Calculated properties

Q: What does PBEsol give for ZrSi3C4 (No. 6) (at 3 GPa)?
A: The V/N is 12.4 Å³/atom.

Q: What does PBE give for SnGe2S3 (P3m1)?
A: The V/N is 22.4 Å³/atom.

Q: What does PBEsol give for β-InGaO3 (+3% biaxial strain in the (001) plane)?
A: The V/N is 12.9 Å³/atom.
Experimentally, unstrained InGaO3 (P63/mmc) has a volume of 11.42 Å³/atom (diffraction).

Task: estimate the SevenNet-l3i5 (machine-learned potential) result for gallium antimonide.
Answer: V/N 29.3 Å³/atom

Task: estimate the SevenNet-l3i5+D3(BJ) (machine-learned potential) result for In2NP (No. 26).
Answer: V/N 19.9 Å³/atom

Task: estimate the PBE result for Hf2TiSiO8 (No. 119).
Answer: V/N 11.7 Å³/atom

Task: estimate the PBE result for Sr2CuWSe6 (Fm-3m).
Answer: V/N 25.2 Å³/atom

Q: What does PBE give for PbSiGe2 (No. 115)?
A: The V/N is 27.0 Å³/atom.

Q: What does PBEsol give for Sn3N2P2 (No. 11)?
A: The V/N is 21.4 Å³/atom.

Q: What does PBEsol give for C54 TiSi2 (Fddd)?
A: The V/N is 13.8 Å³/atom.
As measured, it has a volume of 14.14 Å³/atom (diffraction).

Task: estimate the PBEsol result for ScAuGe (No. 186) (+3% biaxial strain in the (11-20) plane).
Answer: V/N 18.8 Å³/atom
Experiment gives unstrained ScAuGe (P63mc) a volume of 18.34 Å³/atom (diffraction).

Q: What does PBEsol give for zinc sulfide (No. 186) (+0.8% biaxial strain in the (11-20) plane)?
A: The V/N is 19.4 Å³/atom.
Experimentally, unstrained ZnS (16-layer polytype, P63mc) has a volume of 19.78 Å³/atom (diffraction).